At the LDA level, a neutral Si vacancy (site 2 of 6) in Si6Ge5Sn in P3m1 (36-atom cell) (remark: doubtful) shows a net magnetic moment of the simulation cell (spin only) of 0.190 Bohr magnetons and a largest atomic spin magnetic moment of 0.028 Bohr magnetons.
At the PBEsol level, the NiSi(010) surface in Pmmn (8.2 Å slab) shows an average nearest-neighbor distance of 2.307 Å, a film thickness measured between the outermost atomic centers of 6.503 Å and a shortest interatomic distance of 2.267 Å.
According to PET-OMAD-S (machine-learned potential), a Ru_Ti^0 center in TiNbRu2 in P4/mmm (relative to the pure elements, supercell of 32 atoms) has an energy of formation of 2.6 eV.
According to r2SCAN, a V_Zr^0 center in ordered Hf0.5Zr0.5C in P4/mmm (relative to the pure elements, supercell of 32 atoms) has an energy of formation of 9.4 eV.
According to PET-MAD-S 1.6 (machine-learned potential), the ordered MoAs0.5P0.5(010) surface in Pmc21 (19.2 Å slab) has a surface formation energy of 2.4 J m-2.
At the RPBE level, the CuPt-ordered GaAs0.5Sb0.5(11-20) surface (8.3 Å slab) (remark: doubtful: it includes the strain energy of another functional's geometry) shows a surface formation energy of 0.3 J m-2.
At the r2SCAN level, orthorhombic NaH2N shows a lattice parameter along the a axis of 7.794 Å, a cell length b of 9.001 Å and a c-axis lattice parameter of 10.13 Å. As measured, it has a = 8.061, b = 8.949, c = 10.456 Å (diffraction, on the paper's own axes).
According to LDA, the R8 Si(10-11) surface in R-3 (H-passivated thin film, t = 19.8 Å) has a VBM depth below vacuum of 4.2 eV.
According to PBE, ZrCoH3 in Cmcm has an electronic DOS in a window of about ±0.4 eV centered on the Fermi energy of 0.453 states/eV per atom.
According to PBEsol, ordered Cd0.5Mg0.25Hg0.25S0.5Te0.5 in Cm has a CdHgSTe–CdMgSTe mixing energy (P3m1 endmembers as reference) of -10.68 meV/atom.
At the GLLB-SC level, anatase TiO2 in I41/amd shows a calculated lowest direct band-gap energy E_dir of 4.598 eV. When it is measured, the smallest direct gap is 3.5 eV (anatase).
At the PBE level, a slab model of the (11-20) surface of CoNiSi4 (≈9-Å-thick layer, film plane {110} in the underlying cubic frame, outermost Co exchanged for Pt) shows a calculated band-gap energy of 0.0 eV.
According to HSE06@PBE, CdSnI3Br in Cm has a calculated band-gap energy of 2.3 eV.
According to PBEsol, a neutral Sb-on-Ge antisite in a sheet of Ge2Sb2Se5 (36-atom cell) has a work function Φ of 4.3 eV.
According to PBE+D3, the CsBrF6(11-20) surface in R-3 (4.0 Å slab) has an EA of 4.4 eV.
According to PET-OMAD-S (machine-learned potential), ordered PbTe0.75Se0.25 in Pm-3m has an atomic volume of 32 Å³/atom.
According to LDA, Zr2CSn MAX phase (remark: doubtful: it includes the strain energy of another functional's geometry) has a ΔEf of -0.9 eV atom⁻¹.
According to LDA, a F_i^0 center in wurtzite CdS in P63mc (periodic cell with 36 atoms) has a calculated widest DOS gap near the Fermi level EF of 1.181 eV and a calculated E_gap (HOMO-LUMO) of 0.000 eV. When undoped CdS (hexagonal, P63mc) is measured, the band gap is 2.42 eV.
According to PBE, the ordered Zn0.5Hg0.5S0.5Te0.5(11-20) surface in P3m1 (6.5 Å slab) has a surface formation energy of 0.2 J m-2.
At the PBE0@PBE level, the SrPbCl4(11-20) surface in R-3m (7.5 Å slab) shows an EA of 2.1 eV.
At the LDA level, the (110) surface of chalcopyrite CuAlSe2 in I-42d (5.9 Å film) shows a VBM depth below vacuum of 5.7 eV.
At the r2SCAN level, CaBi2O6 in Pmn21 shows an atomic volume of 14 Å³/atom.
According to LDA, the Pd2Si(10-10) surface in P-62m (5.6 Å slab) has a surface formation energy of 1.9 J m-2.
According to PBEsol, a (110) slab of white tin (Sn) (8.2 Å slab) has a work function Φ of 4.4 eV. Experimentally, Sn (I41/amd) has a work function of 4.28 eV (photoelectric).
At the RPBE level, the beta-La(111) surface (11.8 Å slab) shows a work function Φ of 3.2 eV. Measurements on La (P63/mmc) find a work function of 3.3 eV (thermal work function).
At the r2SCAN level, the LuBa2Cu3O6(101) surface in P4/mmm (3.6 Å slab) shows an electronic DOS in a window of about ±0.2 eV centered on the Fermi energy of 1.067 states/eV per atom.
According to PBEsol, a Zr_Sn center in ordered Sn0.5Si0.5O2 in Cmmm (doped at 1 in 4, biaxially strained by +2% in the (001) plane (tetragonal {001})) has a lattice parameter along the a axis of 6.400 Å, a cell length b of 6.564 Å, a c-axis lattice parameter of 2.923 Å, a mean distance between the dopant and its 6 nearest neighbours of 2.069 Å and a relative variation of the volume per atom of 0.122 %.
At the HSEsol level, an atomically thin sheet of tetradymite (Bi2Te2S) in R-3m (2 ML) shows a calculated band-gap energy of 1.0 eV. Measurements on bulk Bi2Te2S (R-3m) find a band gap of 0.22 eV (polycrystal, from the Seebeck coefficient against temperature).
At the r2SCAN level, an atomically thin sheet of ordered MoS1.5Te0.5 shows a ΔEf of -0.8 eV atom⁻¹.
At the PBEsol level, Mn3CoPt2Ni2 in C2/m shows a mean separation ⟨d⟩ between cobalt and its 12 closest neighbors of 2.609 Å and a mean separation ⟨d⟩ between manganese and its 12 closest neighbors of 2.609 Å.
According to PBEsol, ScSiGeNbO8 in I-4m2 has a second-order elastic constant C33 of 444.9 GPa, a second-order elastic constant C44 of 93.87 GPa, a maximum phonon frequency at Γ (simulation cell) of 1004 cm-1, a ScSi2NbO8–ScGe2NbO8 mixing energy (I-4m2 endmembers as reference) of 5.275 meV/atom, an isotropic Poisson ratio (VRH) of 0.309 and a polycrystalline longitudinal elastic wave velocity vl of 8.494 km/s.
At the PBE0@PBE level, an atomically thin sheet of ZrMo2O8 in P-3m1 (2 ML) shows a calculated lowest direct band-gap energy E_dir of 5.772 eV.